Within DFT-PBE, rutile stannic oxide in No. 136 is found to have a θ_D^el of 508.5 K. As measured, it has a Debye temperature of 554.8 K (rutile, 298 K, from elastic constants, Hill average of measured single-crystal constants).

Within PET-MAD-S 1.6 (machine-learned potential), ordered Hg0.5Cd0.5Se in No. 156 is found to have an atomic volume of 29.3 Å^3/atom.

BaFCl in F-43m was studied in HSE06@PBE, where its theoretical VBM–CBM gap equals 7.92 eV.

Within GFN1-xTB (tight binding), NbTi9 in No. 187 (+1.5% [0001] uniaxial strain) is found to have an atomic volume of 17.3 Å^3/atom.

Within DFT-PBEsol, Al6Cu2NiMn3 in No. 10 (under 4.5 GPa pressure) is found to have an average DOS within approximately ±0.4 eV of the Fermi level of 0.468 states/eV per atom, a spin polarization P close to the Fermi level of -20.03 % and a largest local magnetic moment (spin contribution) of 2.030 Bohr magnetons.

monoclinic HfO2 in P21/c (+3% uniaxial strain along [100]) was studied in SevenNet-l3i5 (machine-learned potential), where its atomic volume equals 11.8 Å^3/atom. In the lab, unstrained HfO2 (P21/c) shows a volume of 11.53 Å³/atom (diffraction).

Al2PbCeO6 in No. 155 (-3.6% biaxial (0001) strain at constant perpendicular cell length) was studied in DFT-HSE06 (remark: doubtful: the step to a band edge, which was taken from another method's bands, may not hold here), where its theoretical VBM–CBM gap equals 1.10 eV.

ZnGeN2 in P21/c was studied in DFT-PBEsol, where its atomic volume equals 11.9 Å^3/atom. Measurements on ZnGeN2 (Pna21) find a volume of 11.40 Å³/atom (diffraction).